Calculated properties

- titanium molybdenum carbide TiMo$_2$C$_3$ (space group No. 187): r2SCAN formation energy -0.48 eV/atom
- rhenium hydride Re$_3$H (space group No. 167): revTPSS formation energy 0.07 eV/atom
- Cd$_2$Cs$_2$HgSTe$_3$ (space group No. 5), treated as non-magnetic: r2SCAN formation energy -0.82 eV/atom
- CdGa$_4$N$_4$O (space group No. 160): r2SCANh formation energy -0.76 eV/atom
- copper beryllium cobalt oxide CuBeCoO$_3$ (space group No. 160): r2SCAN+U formation energy -1.71 eV/atom
- CdZnW2N4 (space group P-3m1): r2SCAN+rVV10 formation energy -0.36 eV/atom
- ordered GeSb$_{0.5}$As$_{1.5}$ (space group No. 55): r2SCAN+rVV10 formation energy -0.06 eV/atom
- C$_2$MoNTi$_2$ (space group No. 11): r2SCAN formation energy -1.00 eV/atom
- CsLi2Tl2ScF8 (space group P-3m1): r2SCAN formation energy -3.09 eV/atom
- scandium aluminum silicide Sc$_2$Al$_5$Si (space group No. 123): r2SCAN+rVV10 formation energy -0.43 eV/atom
- RbB2PO6 (space group Pna21), no spin: r2SCAN formation energy -2.52 eV/atom
- NbMn2P12 (space group C2/c): r2SCAN formation energy -0.39 eV/atom
- Rb8YBi7O16 (space group P2), no spin: r2SCAN formation energy -1.60 eV/atom
- chalcopyrite N$_2$NaP (space group No. 122): r2SCAN+rVV10 formation energy -0.86 eV/atom
- tantalum vanadium silicide TaVSi$_4$ (space group No. 181): r2SCAN formation energy -0.43 eV/atom
- GeSiTe (space group Cmcm): r2SCAN+D4 formation energy 0.00 eV/atom
- rhenium silver boride Re$_2$AgB$_3$ (space group No. 164), treated as non-magnetic: r2SCAN+rVV10 formation energy -0.30 eV/atom
- barium yttrium oxide Ba$_3$Y$_4$O$_9$ (space group No. 146): r2SCAN formation energy -3.47 eV/atom
- copper magnesium selenide CuMg$_2$Se$_6$ (space group No. 14): r2SCAN+rVV10 formation energy -0.67 eV/atom
- magnesium indium aluminum telluride MgInAlTe$_4$ (space group No. 82): r2SCAN+rVV10 formation energy -0.65 eV/atom
- barium gold fluoride BaAuF (space group No. 129): r2SCAN formation energy -2.39 eV/atom
- russellite Bi$_2$O$_6$W: r2SCAN formation energy -1.84 eV/atom; vs measured: formation enthalpy -1441 kJ/mol, or -1.659 eV/atom (oxide-melt solution calorimetry)
- aluminum telluride AlTe (space group No. 166): r2SCAN+rVV10 formation energy -0.43 eV/atom
- magnesium titanium nitride Mg$_2$Ti$_8$N$_{11}$ (space group No. 2): r2SCAN formation energy -1.71 eV/atom